Simulation summary

When Ba2ScNbO6 in P4/mmm (-1% biaxial strain in the (001) plane) is calculated with optB88-vdW (remark: doubtful), the m_h* (harmonic average over directions) is 1.660 m_0.
When M'-YTaO₄ in P2/c is calculated with RPBE (remark: doubtful: it includes the strain energy of another functional's geometry), the formation energy per atom is -3.07 eV per atom. In experiments on YTaO4 (P2/c), the formation enthalpy is -2067 kJ/mol (M' monoclinic, powder, 298 K, oxide melt solution calorimetry with literature oxide enthalpies).
When wurtzite HgTe (using the CdTe cell parameters) is calculated with PET-OMAD-S (machine-learned potential), the C44 is 9.18 GPa, the polycrystalline Poisson's ratio ν (Hill average) is 0.384, the longitudinal acoustic velocity (polycrystalline average) is 2.632 km s⁻¹, the polycrystalline shear wave velocity is 1.141 km s⁻¹ and the Debye temperature from elastic wave velocities is 118.2 K. Experiment gives unstrained HgTe (F-43m) a Poisson's ratio of 0.344 (isotropic average of measured elastic constants) and a longitudinal speed of sound of 2.76 km/s (298 K). Experiment gives unstrained HgTe (zincblende, F-43m) a Debye temperature of 143 K (T → 0 limit, from elastic constants, ultrasonic pulse superposition).
We ran revTPSS on Li2Sr2Mg2O5 in P-3m1 and found that its theoretical band gap is 3.21 eV.